DFT results

ZnAg2Mn2O6 (R-3) was studied in HSE12s, where its largest spin moment on one atom equals 3.190 μB.
Within DFT-PBEsol, L10 TiRh (remark: doubtful: the average over energy may be far from the value at the Fermi level itself, and can even change the other way) is found to have a density of states within about 0.2 eV of the Fermi level of 1.239 states/eV per atom.
Within DFT-PBEsol, PtMoO₄ (#13) is found to have a reflectance at 589 nm of 41.38 %, a refractive index at 589 nm of 2.222, an extinction coefficient at 589 nm of 2.186, a refractive index at 193 nm of 1.992 and an extinction coefficient at 193 nm of 1.556.
Within DFT (LDA), lithium metagermanate (#36) (same cell size and shape as Li₂SiO₃) is found to have a theoretical band gap of 3.94 eV. Measurements on unstrained Li2GeO3 (Cmc21) find an optical gap of 6.0 eV.
SnPt₂S₂Se₄ (#156) was studied in rSCAN, where its density of states within about 0.2 eV of the Fermi level equals 0.086 states/eV per atom.
Ti₃VS₃Se₅ (#156) (same cell size and shape as Mo₃VS₃Se₅) was studied in GAM, where its density of states within about 0.4 eV of the Fermi level equals 0.560 states/eV per atom, its spin polarisation near the Fermi level equals -5.03 % and its largest spin moment on one atom equals 1.158 μB.
ordered Hg₀.₂₅Cd₀.₇₅Se₀.₅Te₀.₅ (#160) (-3% biaxial strain parallel to (10-10), zero out-of-plane strain) was studied in SOGGA, where its energy relative to the unstrained cell equals 20.67 meV/atom and its mean in-plane stress, positive in tension equals -3.591 GPa.
Within GLLB-SC, MgCdZn₄Se₆ (#156) (-2.25% strain along [1-100], no Poisson relaxation) is found to have a hole mass (harmonic mean over directions) of 0.458 m_e.
scandium iodide (#176) (initialized in the P63/m phase) was studied in HSE06+D3, where its lattice constant a equals 10.48 Å, its lattice constant c equals 3.794 Å, its density equals 3.919 g/cm³, its mean distance to the nearest neighbour equals 2.904 Å and its shortest distance from Sc to another atom equals 2.904 Å. Experiment gives ScI3 (R-3) a density of 4.65 g/cm³.
ordered In₀.₁Ga₀.₁Al₀.₈As₀.₄P₀.₆ (#6) (+1.5% biaxial strain parallel to (001), zero out-of-plane strain) was studied in DFT-HSE06, where its mean distance to the nearest neighbour equals 2.414 Å, its shortest distance from Al to its first shell of neighbours equals 2.363 Å and its longest distance from Al to its first shell of neighbours equals 2.480 Å.
ordered In₀.₅Ga₀.₅P₀.₅As₀.₅ (#6) was studied in DFT-PBEsol (remark: doubtful: the gap is so narrow that the bands may be inverted), where its mean electron effective mass equals 0.03 m_e.
CrCo2PdN (P4/mmm) (+2.4% uniaxial strain along [001], other dimensions held) was studied in DFT-r2SCAN (remark: doubtful: two programs disagree under PBEsol), where its shortest distance from Cr to its first shell of neighbours equals 2.015 Å and its longest distance from Cr to its first shell of neighbours equals 2.015 Å.